Simulation summary

## CoIr7 in Fm-3m, No. 225
DFT (LDA) results
remark: doubtful
V/N: 13.5 Å^3/atom

## Sb3AlAs4 in P3m1, No. 156
AM05 results
V/N: 32.7 Å^3/atom

## Pb3Hg2S3Te2 in R3m, No. 160
MACE-MPA-0 (machine-learned potential) results
V/N: 28.3 Å^3/atom

## NbPdGe in P-6m2
WC results
V/N: 15.6 Å^3/atom

## Li2B2STe2Se in C2, No. 5
DFT-PBEsol results
V/N: 18.9 Å^3/atom

## PtAu2 in I4/mmm
DFT-r2SCAN results
V/N: 16.7 Å^3/atom

## L12 NbRu3 in Pm-3m
SCAN results
V/N: 14.4 Å^3/atom

## MgZn3O4 in Amm2
PBEsol+D3(BJ) results
V/N: 12.1 Å^3/atom

## K2NaLiSSe in Pmm2, +0.5% biaxial strain in the (100) plane
vdW-DF-C09 results
V/N: 25.0 Å^3/atom

## MgBiO3 in R-3, No. 148, +2% biaxial strain in the (10-10) plane
HISS results
V/N: 13.4 Å^3/atom

## La2PbSnO6 in R-3, No. 148
DFT-PBEsol results
V/N: 15.9 Å^3/atom

## Si4GeSn3 in R3m, No. 160, +2% biaxial strain in the (0001) plane
GFN1-xTB (tight binding) results
V/N: 26.7 Å^3/atom

## AgAlC4P2N2 in Cmm2
DFT-r2SCAN results
V/N: 27.4 Å^3/atom

## BaBe2N2 in I4/mcm, No. 140
mBEEF results
V/N: 13.4 Å^3/atom

## CdSiPBi in I2_12_12_1, No. 24, -1.2% uniaxial strain along [010]
DFT-PBEsol results
V/N: 26.1 Å^3/atom

## TiMo7 in P4/mmm, No. 123
DFT-r2SCAN results
V/N: 15.6 Å^3/atom

## ZnIn3AsSe4 in P1, No. 1
PBEsol+D3 results
V/N: 26.3 Å^3/atom

## HfV3P2 in I4mm, No. 107, -0.75% biaxial strain in the (110) plane
PET-OMAD-S (machine-learned potential) results
V/N: 13.5 Å^3/atom

## Sr4SeTe2S in Cmmm, No. 65
DFT-HSE06 results
V/N: 33.5 Å^3/atom

## fluorite-type PtGa2 in Fm-3m, No. 225, +1% uniaxial strain along [001]
rVV10 results
V/N: 18.8 Å^3/atom
measured: unstrained PtGa2 (Fm-3m): volume 17.21 Å³/atom (diffraction)

## pyrite-type SiN2, +1% uniaxial strain along [110]
DFT-PBEsol results
V/N: 7.4 Å^3/atom

## HfIrAuIn in F-43m, No. 216
DFT-HSE06 results
V/N: 18.1 Å^3/atom

## AlAgCu2 in P4mm, No. 99
MACE-MPA-0 (machine-learned potential) results
V/N: 14.0 Å^3/atom

## Al5Sb3As2 in Cm, No. 8, +2.25% biaxial strain in the (001) plane
DFT-HSE06 results
V/N: 27.4 Å^3/atom